| formula | symmetry | theory | bulk modulus [GPa] | experiment |
|---|---|---|---|---|
| NaCaBiN₂ | Pmmm, no. 47 | r2SCAN | 31 | - |
| PbSi₂Se₂ | P3̄m1, no. 164 | r2SCAN+rVV10 | 61 | - |
| Cs5SnSbP2 | Pnma | r2SCAN+rVV10 | 17 | - |
| SrZnO₂ | Pnma, no. 62 | r2SCAN | 104 | - |
| LiAlSe₂ | P4̄m2, no. 115 | r2SCAN+rVV10 | 46 | - |
| InGa₃S₄ | Cmce, no. 64 | r2SCAN+rVV10 | 34 | - |
| Ta₃C₂P | R3m, no. 160 | r2SCAN | 286 | - |
| Na₅Mn₂AlF₁₂ | P2₁/c, no. 14 | r2SCAN+U | 60 | - |
| Mo₃SBr₃ | R3̄, no. 148 | r2SCAN | 18 | - |
| LuSbS3 | Pnma | r2SCAN+rVV10 | 39 | - |
| LSO (Lu₂SiO₅) | - | r2SCAN | 110 | bulk modulus = 113 GPa (polycrystal, 295 K, impulse excitation) |
| CoFe₂S₃ | Imm2, no. 44 | r2SCAN | 68 | - |
| YZr4C4O | I4/m | r2SCAN | 205 | - |
| NbV3Co4Si4 | P-43m | r2SCAN | 207 | - |
| ScCu₃Ga₂ | P6₃/mmc, no. 194 | r2SCAN | 118 | - |
| InWN₂ | P6̄m2, no. 187 | PBEsol | 162 | - |
| K₂MgSb | P4/nmm, no. 129 | PBEsol | 11 | - |
| CuZnSe₂ | P3m1, no. 156 | r2SCAN | 69 | - |
| NiTh₂Te₆ | Pm, no. 6 | r2SCAN | 51 | - |
| Sc₄ZnAl₃ | R3̄m, no. 166 | r2SCAN | 82 | - |
| HfTa₂C₃ | Immm, no. 71 | r2SCAN | 309 | - |
| TiWRe₂ | Fm3̄m, no. 225 | r2SCAN | 304 | - |
| Ca₂PbS₃ | P3̄m1, no. 164 | r2SCAN+rVV10 | 62 | - |
| PdCrNbO₆ | P4̄2₁m, no. 113 | r2SCAN | 226 | - |